Calculated properties

Formula, Symmetry, System, Method, Result, experiment
CsLaIr4Ge4, P4/nmm, -, PBEsol, incompressibility 58 GPa, -
cubic potassium tantalate, -, -, r²SCAN, mass per unit volume 7.01 g/cm^3; energy relative to competing phases -86 meV atom⁻¹; crystal binding energy relative to isolated atoms 6.39 eV atom⁻¹, density = 7.012 g/cm³ (cubic perovskite)
BaSi2O5 (barium disilicate), C2/c, -, HSE06, calculated band-gap energy 6.6 eV, -
RbPtCu5AlAs2, P3m1, -, r²SCAN, E_form -0.3 eV atom⁻¹, -
K2H(CN), R3m, -, r2SCAN+rVV10, E_form -0.3 eV atom⁻¹, -
AlWO4, P21/c, (110) surface, r2SCAN+U, IP 5.8 eV, -
Cu3Au-type Pt3Sn, -, -, LDA, average volume per atom 16 Å³/atom, volume = 16.00 Å³/atom (diffraction)
Li2SrRuSi, P4/nmm, -, r²SCAN, E_form -0.4 eV atom⁻¹, -
Ag15Pd2Ir15S32, Pm, -, r2SCAN with spin-orbit coupling, E_g (r2SCAN+SOC) 0.26 eV, -
Lu2O2S (lutetium oxysulfide), P-3m1, -, r²SCAN, shear elastic modulus 76 GPa; E 193 GPa, -
LiCaLuMgS4, P2/m, -, PBEsol, magnetic moment per atom 0.0 μ_B/atom, -
Co7NiGe16, Fm-3m, -, r²SCAN, magnetic moment per atom 0.0 μ_B/atom, -
KNiP, P4/nmm, -, r²SCAN, average volume per atom 26 Å³/atom, -
MgAl10O16, R3m, "neutral O vacancy, O-rich", r²SCAN, formation energy 7.1 eV, -
LiTlCd2Te4, Pmn21, -, HSE06, calculated band-gap energy 1.4 eV, -
MnSbO4, Cmmm, -, r2SCAN+U, incompressibility 161 GPa, -
Sr3IrO6, P21/c, (111) surface, r²SCAN, IP 4.4 eV, -
LaMnTi2O6, Pmn2_1, -, r²SCAN, site magnetic moment (max.) 4.23 Bohr magnetons; net magnetization 0.10 T; Fermi-level spin polarization magnitude 98 %; energetic preference for ferromagnetism over the lowest-lying alternative ordering -8 meV per magnetic atom, -
Hf5InSb3, P63/mcm, (10-10) surface, r²SCAN, γ_surf 1.1 J/m2, -
Y2Os3BeSi4, P-4m2, "Va(Y)× center, yttrium chemical potential at its upper limit", r²SCAN, formation energy 4.7 eV, -
CaBiMgO2(AsO4), Pnma, -, PBE0, E_form -2.1 eV atom⁻¹, -
UZr3C4, Cmmm, -, r²SCAN, mass per unit volume 8.50 g/cm^3; energy relative to competing phases 17 meV atom⁻¹; crystal binding energy relative to isolated atoms 7.44 eV atom⁻¹; DOS at E_F 0.43 per eV per atom, -
CaAl2S4 (calcium thioaluminate), Fddd, -, r²SCAN, average volume per atom 22 Å³/atom, -
PbCd2O4, Pbam, -, HSE06, calculated band-gap energy 1.2 eV, PbCd2O4 (amorphous): optical gap = 1.8 eV